First-principles data

Calculations on Ga4Al3P3Sb4 in R3m, No. 160 with GGA-PBEsol yield a volume of 25.0 Å³/atom.
Calculations on MgHgS2 in P-4m2 (-1% uniaxial strain along [100]) with WC yield a volume of 23.9 Å³/atom.
With r²SCAN, we obtain for BaCaSi4 in C222_1, No. 20 a volume of 23.5 Å³/atom.
Calculations on Hf2PdAl3 in R-3m, No. 166 with LDA yield a volume of 16.3 Å³/atom.
With r²SCAN, we obtain for Ga4B2PSb5 in P3m1, No. 156 a volume of 23.7 Å³/atom.
With PET-OMat-S (machine-learned potential), we obtain for Cd4SSe2Te in I-42m, No. 121 a volume of 30.4 Å³/atom.
Calculations on SiSSe in Ima2, No. 46 (+1% biaxial strain in the (010) plane) with r²SCAN+rVV10 (remark: doubtful: it relaxed to a cell whose proportions differ from the given one's by over 8%) yield a volume of 26.6 Å³/atom.
Calculations on MgCdSn2P2As2 in P1, No. 1 with HSEsol yield a volume of 25.9 Å³/atom.
Calculations on Ba2Pt2SnSbGe4 in Amm2, No. 38 with PET-OMat-S (machine-learned potential) yield a volume of 24.1 Å³/atom.
With GGA-PBEsol, we obtain for Ti3TaIn2C2 in P3m1 a volume of 14.8 Å³/atom.
Experiment gives unstrained CdO (Fm-3m) a volume of 12.94 Å³/atom (diffraction). Calculations on wurtzite cadmium oxide in P6_3mc, No. 186 (+1% uniaxial strain along [1-100]) with MACE-MPA-0 (machine-learned potential) yield a volume of 17.1 Å³/atom.
Calculations on VZn2Al in P4/mmm, No. 123 with PET-OMAD-S (machine-learned potential) yield a volume of 13.6 Å³/atom.
Calculations on LiTi2Ir3 in P4/mmm, No. 123 with GGA-PBEsol yield a volume of 13.7 Å³/atom.
With r²SCAN, we obtain for Cd3Zn3S2Se4 in P3m1, No. 156 a volume of 24.6 Å³/atom.
Measurements on TiIr3 (Pm-3m) find a volume of 14.36 Å³/atom (diffraction). With GGA-PBEsol, we obtain for TiIr3 in P6_3/mmc, No. 194 a volume of 14.1 Å³/atom.
When unstrained GaN (P63mc) is measured, the volume is 11.52 Å³/atom (diffraction). With Stillinger-Weber (force field), we obtain for zinc-blende GaN in F-43m (-2.4% biaxial strain in the (001) plane) a volume of 11.2 Å³/atom.
Calculations on CuZnAs in P6_3mc, No. 186 (+2.4% biaxial strain in the (11-20) plane) with GGA-PBEsol yield a volume of 17.9 Å³/atom.
Calculations on ZrAgGa in Amm2, No. 38 with r²SCAN yield a volume of 18.3 Å³/atom.
Calculations on NbW3 in P4/mmm, No. 123 with AM05 yield a volume of 16.1 Å³/atom.
With HSE, we obtain for BaLaSi2 in Cmcm a volume of 29.0 Å³/atom.
Calculations on KInO2 in P6_3/mmc, No. 194 with LDA yield a volume of 13.9 Å³/atom.
Calculations on SbNO in Cc, No. 9 with PET-MAD-S 1.6 (machine-learned potential) yield a volume of 20.6 Å³/atom.
With r²SCAN, we obtain for LiLa2CuO2S2 in P-4m2 (-1.6% biaxial strain in the (100) plane) a volume of 16.7 Å³/atom.
With mBEEF, we obtain for Cr2Co in Fd-3m, No. 227 (-1.5% biaxial strain in the (111) plane) a volume of 10.7 Å³/atom.